Calculated properties

Task: estimate the optB88-vdW result for LaYInGa (110) in F-43m (10.5 Å slab).
Answer: workfunction 3.4 eV

Task: estimate the r²SCAN+rVV10 result for a Nb substitutional on Co (Nb_Co) in Co3Si in P63/mmc (substitution level 1/18).
Answer: DOS within ~0.4 eV of E_F 0.997 states/eV per atom

Q: What does BEEF-vdW give for HfIr5Al4 in P4/mmm (remark: doubtful: it includes the strain energy of another functional's geometry)?
A: The ΔH_f is -1.0 eV/atom.

Q: What does SevenNet-l3i5 (machine-learned potential) give for V2CoNi5 in I4/mmm?
A: The bulk modulus K is 231 GPa.

Q: What does HISS+SOC give for Al5P2AsSb2 in Imm2?
A: The m_e* is 0.33 m0.

Q: What does PET-OMAD-S (machine-learned potential) give for a Nb substitutional on Sc (Nb_Sc) in Mg6LaSc in P4/mmm (substitution level 1/4)?
A: The energy of substitution is 1.7 eV.

Q: What does r²SCAN+D3(BJ) give for a 2D slab of Sn2PtS4Se2 in Cm (1 ML) (remark: doubtful)?
A: The VBM depth below vacuum is 6.3 eV.

Q: What does LDA give for Li3Zn5Ag6 in Amm2?
A: The DOS within ~0.4 eV of E_F is 0.284 states/eV per atom.

Task: estimate the r2SCAN result for In2Ga2PSb3 in Amm2.
Answer: ΔH_f -0.2 eV/atom

Task: estimate the PBEsol result for CsRbScAgF6 in R3.
Answer: m_e* 0.55 m0

Q: What does HSE06 give for Sc2Ni2Si (100) in Immm (3.9 Å slab) (remark: doubtful: the k-mesh, or the interpolation on it, may be too coarse)?
A: The DOS within ~0.2 eV of E_F is 0.485 states/eV per atom.

Q: What does LDA give for Ag5Sn in Cmmm (remark: doubtful: it includes the strain energy of another functional's geometry)?
A: The ΔH_f is 0.0 eV/atom.

Q: What does r2SCAN give for a neutral La vacancy (8-fold site) in Mg3La4Zn in P4/mmm (32-atom cell)?
A: The average displacement of first-nearest-neighbor atoms away from the defect site is -0.332 angstrom and the displacement d_max of the most displaced host atom is 0.344 angstrom.

Task: estimate the PBEsol+D3 result for a Sr substitutional on La (Sr_La) in a sheet of LaTlI (substitution level 1/8) (remark: doubtful: a reported test of magnetic order or of stability may not show what is said of it).
Answer: energy of substitution -0.2 eV

Task: estimate the SevenNet-0 (machine-learned potential) result for Sc3RhAl3Sn2 in P-62m.
Answer: G_H 18.45 GPa, VRH Young's modulus 50.84 GPa, C11 80.33 GPa, C12 58.07 GPa, C13 57.39 GPa and C33 132.0 GPa

Task: estimate the SevenNet-0 (machine-learned potential) result for Ti4VGa5 in P4/mmm.
Answer: bulk modulus K 135 GPa

Task: estimate the r²SCAN+rVV10 result for a neutral vacancy on the Pd sublattice (V_Pd) (site 1 of 5) in MgMnPd14 in P4/mmm (relative to the pure elements, supercell of 32 atoms).
Answer: E_form 1.5 eV

Q: What does PBEsol give for the (110) surface of TiVZn4 in P4/mmm (7.7 Å film)?
A: The net magnetization is 0.1 μB per atom.

Q: What does PET-OMat-S (machine-learned potential) give for Pt12SiGe3 in Cm?
A: The G_H is 43.59 GPa, the VRH Young's modulus is 121.5 GPa, the maximum zone-centre phonon frequency ω_max of the modelled cell is 347.1 cm-1, the mixing energy relative to Pt3Si and Pt3Ge in the C2/m structure is 2.540 meV/atom, the ν_H is 0.394 and the longitudinal wave velocity of the polycrystalline aggregate is 3.797 km/s.

Q: What does r2SCAN give for a Hf substitutional on Ba (Hf_Ba) (14-fold site) in Ba5Ga5Sn in P-6m2 (substitution level 1/15)?
A: The energy of substitution is 2.2 eV.

Task: estimate the MVS result for a (001)-oriented film of SrMg6La5 (film thickness ~8 Å, {110}-oriented with respect to the parent cubic axes).
Answer: workfunction 3.4 eV

Task: estimate the r2SCAN result for a Pb substitutional on Al (Pb_Al) in H-phase Ti2AlC (x_Pb = 25%).
Answer: unit-cell parameter a 3.098 angstrom, lattice parameter c 13.75 angstrom, average bond length at the dopant site (12 nearest neighbors) 3.059 angstrom and ΔV/V (per-atom volumes) 3.118 %

Task: estimate the HSE06 result for Mg4AgIn5 (110) in P4/mmm (6.8 Å slab) (remark: doubtful).
Answer: DOS within ~0.2 eV of E_F 0.392 states/eV per atom

Q: What does PBEsol+SOC give for U3RuRh2Sn3 in P-6?
A: The net magnetization is 0.5 μB per atom.

Task: estimate the r2SCAN result for Mn2Zn5 (100) in C2/c (11.7 Å slab) (remark: not the ground state).
Answer: workfunction 4.3 eV

Q: What does SevenNet-l3i5 (machine-learned potential) give for Co substituting for Zn (6-fold site) in Ti3Zn3N in Fd-3m (1 in 12)?
A: The energy of substitution is 0.1 eV.

Task: estimate the r2SCAN result for an Ag substitutional on Cu (Ag_Cu) in hexagonal delafossite YCuO2 (substitution level 1/8).
Answer: unit-cell parameter a 3.527 angstrom, lattice parameter c 11.49 angstrom, average bond length at the dopant site (2 nearest neighbors) 2.016 angstrom and ΔV/V (per-atom volumes) 0.808 %

Task: estimate the r²SCAN+rVV10 result for a sheet of CrI3 in R-3 (2 layers).
Answer: theoretical bandgap 1.4 eV
Measurements on CrI3 (R-3) find an optical gap of 1.51 eV (film, 2 layers, 10 K, transmission absorption spectroscopy).

Task: estimate the AM05 result for a neutral C interstitial in Cr2Pd9Sb in P4/mmm (24-atom cell, from the pure elements) (remark: doubtful: it includes the strain energy of another functional's geometry).
Answer: E_form 1.3 eV

Task: estimate the r2SCAN result for Y6Bi5Te in C2/m.
Answer: shortest nearest-neighbor distance 3.120 angstrom

Q: What does HSE06 give for an Al substitutional on Mg (Al_Mg) in Ba4Mg3 in Cmmm (substitution level 1/12) (remark: doubtful: it includes the strain energy of another functional's geometry)?
A: The energy of substitution is 0.1 eV.

Q: What does r2SCAN give for BYNO in Fm-3m?
A: The unit-cell parameter a is 8.459 angstrom, the calculated density is 6.063 g/cc, the mean NN distance is 2.219 angstrom and the shortest nearest-neighbor distance is 1.995 angstrom.
When Ba2YNbO6 (Fm-3m) is measured, a = 8.436 Å and the density is 6.11 g/cm³.